First-principles data

Within r²SCAN, Sc₄PdPt₂ in #166 is found to have a shear modulus of 45.0 GPa, a Young's modulus of 120 GPa, a Poisson ratio of 0.33, a density of 8.21 g/cm³, a hydrostatic bulk modulus of 117 GPa and a universal anisotropy index of 0.24.

YScSi2 in Amm2 was studied in r²SCAN, where its shear modulus equals 70.4 GPa, its Young's modulus equals 171 GPa, its Poisson ratio equals 0.21, its density equals 3.95 g/cm³, its hydrostatic bulk modulus equals 98.5 GPa and its universal anisotropy index equals 0.44.

Within r²SCAN, SmPdSb₂ in #129 is found to have a shear modulus of 31.7 GPa, a Young's modulus of 83.0 GPa, a Poisson ratio of 0.31, a density of 8.57 g/cm³, a hydrostatic bulk modulus of 73.1 GPa and a universal anisotropy index of 0.03.

Within r2SCAN+U, CaMn7O12 in Im-3 is found to have a shear modulus of 82.7 GPa, a Young's modulus of 218 GPa, a Poisson ratio of 0.32, a density of 5.08 g/cm³, a hydrostatic bulk modulus of 200 GPa and a universal anisotropy index of 0.04. As measured, CaMn7O12 (rhombohedral quadruple perovskite, R-3) has a bulk modulus of 190 GPa (single crystal, 300 K, high-pressure single-crystal XRD).